{"formula": "SrAg3GaSe4", "sg": "Pnna", "xc": "r2SCAN meta-GGA", "atomic volume [Å³/atom]": 23.7}
{"formula": "FeHfNS2", "sg": "P-1", "xc": "r2SCAN+rVV10", "atomic volume [Å³/atom]": 15.7}
{"formula": "W7Si3", "sg": "P63/mmc", "xc": "r2SCAN meta-GGA", "atomic volume [Å³/atom]": 15.2}
{"formula": "IrO2", "sg": "P-3m1", "xc": "r2SCAN+rVV10", "atomic volume [Å³/atom]": 11.4, "experiment": "IrO2 (P42/mnm): volume = 10.68 Å³/atom (diffraction)"}
{"formula": "Sr3NiSi5", "sg": "P-62m", "xc": "r2SCAN meta-GGA", "atomic volume [Å³/atom]": 22.2}
{"formula": "LaHfFe2", "sg": "P3m1", "xc": "r2SCAN meta-GGA", "atomic volume [Å³/atom]": 21.2}
{"formula": "aluminum monofluoride", "sg": "P4/nmm", "xc": "r2SCAN meta-GGA", "atomic volume [Å³/atom]": 11.9}
{"formula": "lead titanate", "sg": "R-3", "xc": "r2SCAN+rVV10", "atomic volume [Å³/atom]": 17.2, "experiment": "PbTiO3 (P4mm): volume = 12.66 Å³/atom (90 K, diffraction)"}
{"formula": "SrLa2MnAl2O9", "sg": "P4/nmm", "xc": "HSE06 hybrid DFT", "atomic volume [Å³/atom]": 10.8}
{"formula": "W7Ge3", "sg": "P4/nmm", "xc": "r2SCAN meta-GGA", "atomic volume [Å³/atom]": 15.5}
{"formula": "Sn2O4Se", "sg": "Cm", "xc": "r2SCAN+rVV10", "atomic volume [Å³/atom]": 14.2}
{"formula": "rhodium(III) sulfide", "sg": "Pbcn", "xc": "r2SCAN meta-GGA", "atomic volume [Å³/atom]": 15.8, "experiment": "volume = 15.54 Å³/atom (diffraction)"}